Calculated properties

At the r2SCAN+rVV10 level, Zn(In) in CuAu-type CuInS₂ (sublattice concentration 1/8) shows a calculated largest spacing between adjacent energy levels near the Fermi level of 0.531 eV and a calculated occupied-unoccupied gap of 0.000 eV. As measured, undoped CuInS2 (chalcopyrite, I-42d) has a band gap of 1.53 eV (300 K).
According to PBEsol, CaPtAs(110) (Pmc2₁) (3.9-Å-thick slab) has a surface energy of 0.83 J/m2.
At the r2SCAN+rVV10 level, TiNbMnRu(110) (P4mm) (10.7-Å-thick slab) shows a vacuum work function of 4.65 eV.
At the HSEsol level, Ga(Zn) (site 2 of 3) in Sr₂Zn₄AlSn₃ (C222) (sublattice concentration 1/12) shows a DOS within ~0.4 eV of EF of 0.189 states/eV per atom.
At the r2SCAN level, neutral In(Sb) (site 1 of 3) in In₃Al₄As₄Sb₃ (Cm) (supercell of 42 atoms) (remark: doubtful: the moment doesn't fit the electron count, so bands are partly filled on this k-mesh) shows a net spin magnetic moment per cell of 1.111 Bohr magnetons and a maximum local spin moment of 0.127 Bohr magnetons.
According to M08-HX, P(S) (next to 2 Cu and 1 V) in RbCu₂VS₄ (Ama2) (sublattice concentration 1/16) (remark: doubtful) has a calculated largest spacing between adjacent energy levels near the Fermi level of 3.069 eV. Experiment gives undoped RbCu2VS4 (Ama2) a band gap of 1.45 eV (optical measurement).
At the PBEsol level, ScNbO₄(110) (C2/m) (11.1-Å-thick slab) shows a surface energy of 0.70 J/m2.
At the r2SCAN level, the (101) surface of TaPd5Al4 (P4/mmm) (11.6 Å film) shows a surface energy of 1.93 J/m2.
At the r2SCAN level, Te(P) in InGa₃PAs₃ (P3m1) (sublattice concentration 1/4) (remark: doubtful) shows a substitutional energy of 0.77 eV.
According to optB88-vdW, CdSn₂As₂ (R-3m) has a DOS within ~0.2 eV of EF of 0.280 states/eV per atom.
According to r2SCAN, Ni₃AgCu₄ (Pmm2) has a DOS within ~0.4 eV of EF of 0.793 states/eV per atom, a spin polarization around the Fermi energy of -45.20 % and a maximum local spin moment of 0.526 Bohr magnetons.
According to PBEsol, La₂SSe₂ (Cmcm) has an a of 4.169 Å, a b lattice parameter of 13.71 Å, a length of lattice vector c of 9.670 Å, a volumetric mass density of 5.621 g/cc, a mean nearest-neighbour distance of 2.868 Å and a mean separation ⟨d⟩ between sulfur and its 4 closest neighbors of 2.798 Å.